With rVV10, we obtain for C9H11NO3 (P1) (at 1 GPa) (remark: without LO-TO splitting) a highest-frequency Γ mode without LO–TO splitting of 3244 cm-1.

Calculations on CaCdGa3 (I-4m2) with DFT-r2SCAN yield a V/N of 21 A^3/atom.

Calculations on WPd4 (I4/m) with r2SCAN-L (remark: doubtful: the average over energy may be far from the value at the Fermi level itself, and can even change the other way) yield a density of states within about 0.2 eV of the Fermi energy of 0.744 states/eV per atom.

With WC, we obtain for In2S (C2/m) a density of states within about 0.2 eV of the Fermi energy of 0.208 states/eV per atom.

Calculations on VW3C2N2 (P3m1) with AM05 (remark: doubtful: it includes the strain energy of another functional's geometry) yield a ΔHf of -0.5 eV atom⁻¹.

With vdW-DF, we obtain for SrReF6 (R-3) (remark: doubtful) an electron effective mass m* of 3.93 mₑ.

Calculations on Ba2Au3Sn4As (P-4m2) with vdW-DF-cx yield a density of states within about 0.2 eV of the Fermi energy of 0.403 states/eV per atom.

Calculations on C6H6N2O2 (Pna2_1) with r2SCAN+D3(BJ)-ATM yield an electron effective mass m* of 2.89 mₑ.

Calculations on Mn2Ni3Zn (P-3m1) with PET-OMat-S (machine-learned potential) yield a lowest zone-center optical phonon frequency (negative if imaginary) of 76.97 cm-1.

With DFT-PBEsol, we obtain for MnTe (P6_3/mmc) (-1% biaxial strain in the (0001) plane) a V/N of 21 A^3/atom. Experiment gives unstrained MnTe (P63/mmc) a volume of 25.20 Å³/atom (diffraction).

With DFT-HSE06, we obtain for YGa2Sb (P4/mmm) a density of states within about 0.2 eV of the Fermi energy of 0.273 states/eV per atom.

Calculations on Mo4Mn5CrFe2 (C2/m) with DFT-PBEsol yield an elastic Debye temperature θD of 553.9 K.

Calculations on NiSiP2 (P-4m2) (C222 order) with PBEsol+DMFT yield a largest paramagnetic-state d-shell local moment at long times of 0.089 Bohr magnetons, a max. d-shell μ_inst of 1.019 Bohr magnetons and a quasiparticle mass enhancement of 1.231.

With DFT-HSE06, we obtain for Ga2Al4N3P3 (Cm) (-2% biaxial strain in the (100) plane) a longest Al–neighbour distance in the first coordination sphere of 1.975 Å and a perpendicular strain ε⊥ along the (100) normal of 1.448 %.

With DFT-PBEsol, we obtain for BaCaMnCoO5 (I4/mmm) (+2% uniaxial strain along [001], other dimensions held) a density of states within about 0.4 eV of the Fermi energy of 0.470 states/eV per atom, a degree of spin polarisation around EF of -36.38 % and a largest atomic spin magnetic moment of 3.018 Bohr magnetons.

Calculations on Ca6Sc2O (Fm-3m) with r2SCAN+D3(BJ)-ATM yield a density of states within about 0.2 eV of the Fermi energy of 1.422 states/eV per atom.

Calculations on Sr2Au2CoO2Se2 (I4/mmm) with DFT (LDA) yield a magnetic moment per atom of 0.3 μB/atom.

With DFT-r2SCAN, we obtain for V5Ga4 (I4/mmm) (on the lattice of V5Al4) a computed band-gap energy of 0.0 eV.

Calculations on a two-dimensional structure of TiSn3Se8 with PBEsol+DMFT yield a largest paramagnetic-state d-shell local moment at long times of 0.000 Bohr magnetons, a max. d-shell μ_inst of 1.428 Bohr magnetons and a quasiparticle mass enhancement of 1.020.

With DFT-HSE06, we obtain for Pb4SnSTe4 (I4/mmm) a ΔHf of -0.4 eV atom⁻¹.

With r2SCAN+D3(BJ), we obtain for Hg3GeO4 (P1) (-0.75% biaxial strain in the (100) plane) a computed minimum direct band gap of 2.463 eV.

Calculations on InAl4BN6 (Cm) with DFT-r2SCAN yield a crystallographic density Dx of 4.189 g/cm^3, a ⟨dNN⟩ of 1.797 Å, an a-axis lattice constant of 16.01 Å, a b-axis lattice constant of 3.111 Å, a lattice parameter c of 5.351 Å and a β (conventional cell) of 109.1 °.

Calculations on LiMnIrO6 (P-31c) with DFT-PBEsol (remark: doubtful) yield a degree of spin polarisation around EF of -7.39 %, a largest atomic spin magnetic moment of 2.110 Bohr magnetons and a total-energy difference E − E(ordered P312) of -1.606 meV per atom.

Calculations on Co5Al3 (Cmmm) with DFT-PBEsol yield a computed band-gap energy of 0.0 eV.

With DFT-HSE06, we obtain for BaIn6Si2 (P4/mmm) a computed band-gap energy of 0.0 eV.

With DFT-PBEsol, we obtain for Ba2HfOS3 (Immm) (-1% biaxial strain in the (001) plane) a computed minimum direct band gap of 1.537 eV.

With SevenNet-l3i5 (machine-learned potential), we obtain for RbAsF4 (C2) a lowest zone-center optical phonon frequency (negative if imaginary) of 62.48 cm-1.

With GW (G0W0@HSE06), we obtain for C3H5AuClN (P21/m) (at 2 GPa) a computed minimum direct band gap of 5.687 eV.

Calculations on Ca2MnSbO6 (C2/m) (+1.2% shear strain between [001] and [010]) with DFT-PBEsol (remark: not the ground state; doubtful: the gap is so narrow that the bands may be inverted) yield a mh* (harmonic average over directions) of 1.637 mₑ.

With PBE0, we obtain for CuBiO2 (Pma2) a computed band-gap energy of 2.7 eV.

With DFT-HSE06, we obtain for 2H delafossite CuAlO2 (+2.25% shear strain between [1-100] and [0001]) a computed band-gap energy of 3.5 eV.

Calculations on GeSb2S4 (R3m) with DFT-r2SCAN yield a computed band-gap energy of 0.2 eV.